We ran GGA-PBEsol on Ru2Ni [P4/nmm] and found that its density of electronic states g(E) within roughly 0.2 eV on either side of the Fermi level is 1.257 states/eV per atom.

When Al2AsP [R-3m] is calculated with WC, the density of electronic states g(E) within roughly 0.2 eV on either side of the Fermi level is 0.324 states/eV per atom and the Fermi velocity averaged over the Fermi surface is 7.116 10⁵ m/s.

We ran r2SCAN meta-GGA on Ag7Mg [P-6m2] (on the lattice of Li7Mg) and found that its density of electronic states g(E) within roughly 0.2 eV on either side of the Fermi level is 0.334 states/eV per atom.

We ran r2SCAN meta-GGA on VNF [Cmmm] (remark: not the ground state) and found that its density of electronic states g(E) within roughly 0.2 eV on either side of the Fermi level is 0.130 states/eV per atom, its spin polarization near the Fermi level is 100 % and its highest spin magnetic moment among all atomic sites is 1.190 Bohr magnetons.

We ran GGA-PBE on NiAs-type NiTe [P63/mmc] (remark: doubtful) and found that its density of electronic states g(E) within roughly 0.2 eV on either side of the Fermi level is 0.575 states/eV per atom and its Fermi velocity averaged over the Fermi surface is 4.992 10⁵ m/s.

In experiments on Mn3Sn (P63/mmc), the ordered moment is 2.54 μB (single crystal, for Mn, single-crystal neutron diffraction at 300 K). When Mn3Sn [P63/mmc] is calculated with r2SCAN meta-GGA, the density of electronic states g(E) within roughly 0.2 eV on either side of the Fermi level is 0.773 states/eV per atom, the spin polarization near the Fermi level is -37.41 % and the highest spin magnetic moment among all atomic sites is 3.105 Bohr magnetons.

Measurements on TiN (Fm-3m) find a shear modulus of 173 GPa (Brillouin scattering), a Young's modulus of 440 GPa, a C11 of 625 GPa (cubic) and a C12 of 165 GPa (cubic). When rock-salt TiN [Fm-3m] is calculated with DFT-LDA, the density of electronic states g(E) within roughly 0.2 eV on either side of the Fermi level is 0.394 states/eV per atom, the Fermi velocity averaged over the Fermi surface is 7.426 10⁵ m/s, the polycrystalline shear modulus in the Voigt-Reuss-Hill approximation is 209.2 GPa, the Young's modulus E in the Hill approximation is 515.1 GPa, the second-order elastic constant C11 is 684.6 GPa and the second-order elastic constant C12 is 136.6 GPa.

When CSi3 [P-4m2] is calculated with GGA-PBE, the density of electronic states g(E) within roughly 0.2 eV on either side of the Fermi level is 0.141 states/eV per atom.